First-principles data

Formula, Space group, Case, Theory, Remark, Result, measured
21R-silicon carbide, -, +2.25% [1-100]/[0001] shear strain, hybrid DFT (HSE06), -, theoretical smallest valence-to-conduction band gap at the same k-point 3.925 eV, "unstrained SiC (cubic, F-43m): smallest direct gap = 6.0 eV (300 K)"
K2CdSnCl6, R3, -, DD-RSH-CAM, -, theoretical smallest valence-to-conduction band gap at the same k-point 4.760 eV, -
C8H8OS2, P-1, ε_biax = +1% in the (001) plane, rVV10, -, theoretical smallest valence-to-conduction band gap at the same k-point 1.963 eV, -
chalcopyrite magnesium germanium arsenide, -, ε_biax = +1.2% in the (100) plane, TASK, -, theoretical smallest valence-to-conduction band gap at the same k-point 1.853 eV, -
Ba2BiO6Ta, Pmm2, -, HSE06@PBE, -, theoretical smallest valence-to-conduction band gap at the same k-point 3.342 eV, "Ba2BiO6Ta (R-3): band gap = 3.2 eV (film, 40 nm, optical absorption)"
C8H6N2O2Te4, P-1, +3% biaxial strain in the (010) plane, DFT (LDA), doubtful: the gap is so narrow that the bands may be crossed or inverted, theoretical smallest valence-to-conduction band gap at the same k-point 0.257 eV, -
Br2Ca2FH, P-4m2, -, hybrid DFT (HSE06), -, theoretical smallest valence-to-conduction band gap at the same k-point 5.604 eV, -
Pb4S6SeSn3, Cm, "uniaxial ε_[010] = +2%, ε⊥ = 0", hybrid DFT (HSE06), "doubtful: a control may not isolate what it is meant to, or may not be quite as described", theoretical smallest valence-to-conduction band gap at the same k-point 0.495 eV, -
CsRb3Sn2Zn2, Pm, -, DFT (PBEsol), -, theoretical smallest valence-to-conduction band gap at the same k-point 0.543 eV, -
MgIn2S4 (magnesium indium sulfide), R-3m, -, HSEsol, -, theoretical smallest valence-to-conduction band gap at the same k-point 1.983 eV; reciprocal of the direction-averaged inverse hole effective mass 0.979 m₀, -
double perovskite La2NaO6Ta, -, ε_biax = +2.4% in the (100) plane, revM06, -, theoretical smallest valence-to-conduction band gap at the same k-point 7.775 eV, -
AsCsNaRb, P6_3mc, pressure: 2 GPa, hybrid DFT (HSE06), -, theoretical smallest valence-to-conduction band gap at the same k-point 1.027 eV, -